Calculated properties

| Compound | Symmetry | Theory | Calculated bandgap energy [eV] | observed |
|---|---|---|---|---|
| copper monochloride | P4̄3m, cubic | r²SCAN+rVV10 | 1.16 | CuCl (phase not stated): band gap = 3.4 eV (4.2 K, direct) |
| SrLaCoFeO₆ | R3, rhombohedral | r2SCAN | 0.00 | - |
| lutetium oxide chloride | R3̄m, rhombohedral | r²SCAN+rVV10 | 4.92 | - |
| barium difluoride | P6̄2m, hexagonal | HSE06 | 8.42 | BaF2 (fluorite, Fm-3m): band gap = 10.59 eV (low temperature) |
| manganese ruthenium arsenide (MnRuAs) | P6̄2m, hexagonal | r²SCAN+rVV10 | 0.00 | - |
| titanium gallium boride (Ti₆Ga₂B) | P6̄2m, hexagonal | r2SCAN | 0.00 | - |
| copper tantalum sulfide (CuTaS₃) | Pnma, orthorhombic | HSE06 | 1.05 | band gap = 1.24 eV (photoluminescence) |
| lead magnesium fluoride (Pb₂MgF₆) | Aea2, orthorhombic | HSE06 | 6.11 | - |
| Sc₃Ir₃Si₂B | P6̄2m, hexagonal | r2SCAN | 0.00 | - |
| BePO₃F | P222₁, orthorhombic | r²SCAN+rVV10 | 7.21 | - |
| rock salt barium monosulfide | - | HSEsol | 2.96 | band gap = 3.81 eV (NaCl type, single crystal, 2 K, indirect, X conduction band to Gamma valence band) |
| GaAsO3 | P-31c | DD-r²SCANH with spin-orbit coupling | 6.09 | - |
| BaPdS3 | P63/mmc | HSE06 | 0.69 | - |
| ordered Cs₃OI₀.₅Br₀.₅ | P6̄m2, hexagonal | r²SCAN+rVV10 | 2.21 | - |
| Sr2SiS4 | P21 | HSE06 | 3.98 | Sr2SiS4 (P21/m): optical gap = 4.35 eV (roughly, the onset of absorption, at an unstated temperature, by diffuse reflectance, on a powder) |
| LiAs₂O₃Cl | P6mm, hexagonal | HSE06 | 5.11 | - |